First-principles data

1. C₄Si₃Sn [P3m1, no. 156], +3% equibiaxial strain in (0001): PBEsol strain component in the direction normal to (0001) -0.737 %
2. CrFeSi [P2₁/m, no. 11]: PBE E_f -0.27 eV atom⁻¹
3. InPS₄ [I4̄, no. 82], +1% uniaxial deformation along [100]: PBE volume per atom 26.2 Å³/atom [experimental value: unstrained InPS4 (I-4): volume = 23.87 Å³/atom (diffraction)]
4. AgIn [C2/m]: PBEsol volume per atom 20.2 Å³/atom
5. FeCoO3 [R-3]: PET-OMat-S (machine-learned potential) volume per atom 9.6 Å³/atom
6. C₈Si₇Sn [Pm, no. 6], [010], [100] shear strain component = +4.5%: GLLB-SC mh* (harmonic average over directions) 0.706 m0
7. EuMnSb₂ [I4/mmm, no. 139]: PBE (remark: not the ground state; doubtful) N(E) within ~0.2 eV of EF 1.102 states/eV per atom, spin polarization ratio near the Fermi energy 35.59 %
8. S₄SnW, 2D sheet: PBEsol theoretical energy band gap 0.00 eV